## tetragonal O10 Sn3 Ti2 (No. 136)
rigid-ion Morse (force field) results
bulk modulus: 219 GPa

## rhombohedral ordered Ga0.25In0.75As (No. 160)
LDA results
volume: 26.6 Å³ per atom

## orthorhombic Au1 Ir1 Li1 (No. 74)
PET-OMat-S (machine-learned potential) results
volume: 17.9 Å³ per atom

## orthorhombic ordered Ba0.5Ca0.5H2 (No. 31)
PBEsol results
transverse speed of sound in a polycrystal: 2.353 km/s
elastic Debye temperature: 320.1 K

## Ba2SrTi3O9 (P4mm)
r2SCAN results
calculated smallest direct gap: 2.723 eV

## NaGaS2 (I-42d)
PBEsol results
calculated smallest direct gap: 2.613 eV

## orthorhombic Co5 Rh2 Ru2 Ta3 (No. 25), biaxially strained by +1.5% in the (001) plane
r2SCAN+rVV10 results
calculated band gap: 0.00 eV

## γ-GeTe (No. 62)
optB88-vdW results
volume: 29.4 Å³ per atom
measured: GeTe (Fm-3m): volume = 27.16 Å³/atom (diffraction)